| Crystal | Space group | System | Method | Remark | V/N [Å³/atom] | experiment |
|---|---|---|---|---|---|---|
| rhombohedral ordered Ga₁.₅Al₀.₅O₃ | R3, rhombohedral | ε_[0001] = +0.75%, uniaxial | GGA-PBEsol | - | 9.5 | - |
| orthorhombic InGa₃Sb₃As | Amm2, orthorhombic | - | PBE+D3 | - | 29.9 | - |
| trigonal In₂NP | P3m1, trigonal | - | GGA-PBE | - | 20.9 | - |
| cubic LiZrAu₂ | Fm3̄m, cubic | 2 GPa | GGA-PBE | - | 17.8 | - |
| orthorhombic Ba₂ZrTiO₆ | Pmm2, orthorhombic | - | GGA-PBE | - | 14.3 | - |
| trigonal TiSn₃S₂Se₆ | P3m1, trigonal | - | PBE+D3(BJ) | - | 23.8 | - |
| rhombohedral ordered Ge₀.₇₅Si₀.₂₅ | R3m, rhombohedral | +2.4% (112̄0) biaxial strain | Tersoff (force field) | - | 22.7 | - |
| cubic CaSnO₃ | - | - | r²SCAN | - | 13.0 | volume = 10.97 Å³/atom (diffraction) |
| tetragonal SbAlP₂ | P4̄m2, tetragonal | - | GGA-PBEsol | - | 24.4 | - |
| marcasite-type OsAs₂ | - | +1.5% (010) biaxial strain | GGA-PBE | - | 17.8 | unstrained OsAs2 (Pnnm): volume = 16.66 Å³/atom (298 K, diffraction) |
| trigonal VBr₂ | P3̄m1, trigonal | - | PBE+D3(BJ) | not the ground state | 24.9 | - |
| diamond-cubic Ge | - | - | MACE-MPA-0 (machine-learned potential) | - | 23.4 | volume = 22.64 Å³/atom (298 K, diffraction) |
| orthorhombic TiSiO₄ | Cmmm, orthorhombic | -1.5% (001) biaxial strain | PET-MAD-S 1.6 (machine-learned potential) | - | 8.9 | - |
| Ca5As3H | P63/mcm | -2% biaxial strain in the (0001) plane | GGA-PBE | - | 22.6 | - |
| hexagonal NbWSe₄ | P6̄m2, hexagonal | ε_[11̄00] = -4.5%, uniaxial | r2SCAN+rVV10 | - | 20.9 | - |
| α-Si₃N₄ | - | -1.6% (101̄0) biaxial strain | GFN1-xTB (tight binding) | - | 11.2 | unstrained Si3N4 (P31c): volume = 10.49 Å³/atom (diffraction) |
| hexagonal close-packed Sn | - | - | GGA-PBE | - | 28.6 | Sn (I41/amd): volume = 27.06 Å³/atom (298 K, diffraction) |
| 14H-SiC | P3m1, trigonal | +1.5% (101̄0) biaxial strain | GGA-PBEsol | - | 10.6 | unstrained SiC (P3m1): volume = 10.35 Å³/atom (diffraction) |
| InGa3Se2S2 | P3m1 | - | PBE+D3(BJ) | - | 24.3 | - |
| monoclinic ordered CdSe₀.₃₇₅Te₀.₆₂₅ | Pm, monoclinic | Pm configuration, 46% heteroatomic pairs | r²SCAN | - | 32.8 | - |
| B5N2P3 | Imm2 | - | PET-MAD-S 1.6 (machine-learned potential) | - | 9.2 | - |
| YSn3 | Fm-3m | at 1 GPa | GGA-PBEsol | - | 26.2 | - |
| tetragonal Rb₅Fe₂MnO₆ | I4̄2d, tetragonal | - | PBE+U | - | 21.0 | - |
| tetragonal CuNiO₂ | P4̄m2, tetragonal | - | GGA-PBEsol | - | 10.1 | - |
| LiAgGeS3 | P21 | +2% biaxial strain in the (001) plane | PET-OMat-S (machine-learned potential) | - | 22.3 | - |
| diamond cubic Si | Fd-3m | - | GGA-PBE | - | 20.4 | volume = 20.02 Å³/atom (diffraction) |
| Na2TaNbO6 | R3 | - | r2SCAN+rVV10 | - | 11.9 | - |
| ScIn2AlN4 | P4mm | +2.4% uniaxial strain along [110] | GGA-PBE | - | 11.8 | - |
| trigonal CoBr₂ | P3̄m1, trigonal | antiferromagnetic order between adjacent (101̄1) planes | LDA | doubtful | 19.5 | - |
| tetragonal ErSbO₄ | I4̄m2, tetragonal | - | PET-OMat-S (machine-learned potential) | - | 15.0 | - |
| InScN2 | P3m1 | - | GGA-PBEsol | - | 14.8 | - |
| monoclinic SnSi₂ | C2/m, monoclinic | ε_[001] = +2%, uniaxial | GGA-PBEsol | - | 24.1 | - |